Calculated properties

Ba<sub>2</sub>CN<sub>2</sub>Cl<sub>2</sub> (C2/m) by r2SCAN => calculated direct gap E<sub>g</sub>,dir 4.585 eV
Cs<sub>2</sub>PdH<sub>4</sub> (I4/mmm) by r2SCAN => calculated direct gap E<sub>g</sub>,dir 2.928 eV
SnPb<sub>2</sub>O<sub>4</sub> (P1), +3% biaxial strain in the (001) plane by LDA => calculated direct gap E<sub>g</sub>,dir 1.925 eV
Sn2WMoS8 (P3m1) by HSEsol => calculated direct gap E<sub>g</sub>,dir 1.269 eV
GeBiTe<sub>2</sub>Se (C2), +1% biaxial strain in the (001) plane, other dimensions held by r²SCAN+rVV10 => calculated direct gap E<sub>g</sub>,dir 0.480 eV
Pb7S5SeTe (R3m) by HSE06 => calculated direct gap E<sub>g</sub>,dir 0.848 eV, orientationally averaged effective hole mass (harmonic average) 0.153 m_e
CdZn2S2Te (P3m1) by GW (G0W0 from HSE06) => calculated direct gap E<sub>g</sub>,dir 1.583 eV
Mg<sub>2</sub>Zn<sub>3</sub>Se<sub>5</sub> (I-4m2) by TM => calculated direct gap E<sub>g</sub>,dir 1.959 eV
BeZn<sub>3</sub>S<sub>2</sub>Se<sub>2</sub> (Cmm2) by DD-PBE0 => calculated direct gap E<sub>g</sub>,dir 3.373 eV
Sc<sub>3</sub>InN<sub>4</sub> (Pm-3m), at 3 GPa by evGW@r²SCAN => calculated direct gap E<sub>g</sub>,dir 1.562 eV
Fr<sub>5</sub>CuO<sub>2</sub>Se (P4/mmm) by PBEsol => calculated direct gap E<sub>g</sub>,dir 0.318 eV
Ca<sub>2</sub>Si<sub>3</sub>GeO<sub>10</sub> (P-1) by vdW-DF-cx => calculated direct gap E<sub>g</sub>,dir 4.553 eV
ferroelectric LiNbO<sub>3</sub> (R3c), +2.4% uniaxial strain along [0001], other dimensions held by DD-r²SCANH => calculated direct gap E<sub>g</sub>,dir 5.786 eV [experiment: unstrained LiNbO3 (R3c): smallest direct gap = 4.0 eV (single crystal, 298 K, direct transition)]
CaV<sub>2</sub>O<sub>6</sub> (C2/m), -1.5% biaxial strain in the (001) plane by HSE06 => calculated direct gap E<sub>g</sub>,dir 4.551 eV
PS (C2/c), at 3 GPa by HSE06+D3 => calculated direct gap E<sub>g</sub>,dir 2.636 eV
LaCO<sub>3</sub>F (P-62m), +3.6% shear strain between [0001] and [11-20] by PBEsol => calculated direct gap E<sub>g</sub>,dir 4.347 eV
c-BP, +4.5% shear strain between [110] and [001] by AM05 => calculated direct gap E<sub>g</sub>,dir 2.739 eV [experiment: BP (F-43m): smallest direct gap = 4.25 eV (film, photo- and electroreflectance)]
LaYO3 (P-3m1) by revM06 => calculated direct gap E<sub>g</sub>,dir 7.302 eV
Na3In2GaO6 (P-31m), -1% uniaxial strain along [0001] by GW (G0W0 from r²SCAN) => calculated direct gap E<sub>g</sub>,dir 4.268 eV
InAlN<sub>2</sub> (R3m) by PBEsol+D3 => calculated direct gap E<sub>g</sub>,dir 0.931 eV [experiment: Al0.5In0.5N (alloy, wurtzite, P63mc): optical gap = 2.56 eV (film, sputtered on sapphire, degenerate n-type 10^20-10^21 cm-3, Burstein-Moss shifted)]
Bi<sub>12</sub>SnO<sub>20</sub> (I23), -3.6% uniaxial strain along [111] by HSE06 => calculated direct gap E<sub>g</sub>,dir 4.017 eV, strain energy 4.570 meV per atom, uniaxial stress (+ tensile, − compressive) -2.477 GPa
YAlV2O8 (I-4) by HSEsol => calculated direct gap E<sub>g</sub>,dir 3.533 eV
NaCdPO<sub>4</sub> (I-4) by DD-RSH-CAM => calculated direct gap E<sub>g</sub>,dir 8.415 eV
PbO (Pnma), -1% biaxial strain in the (100) plane by r²SCANh => calculated direct gap E<sub>g</sub>,dir 2.890 eV [experiment: unstrained PbO (P4/nmm): smallest direct gap = 2.84 eV (300 K, optical absorption)]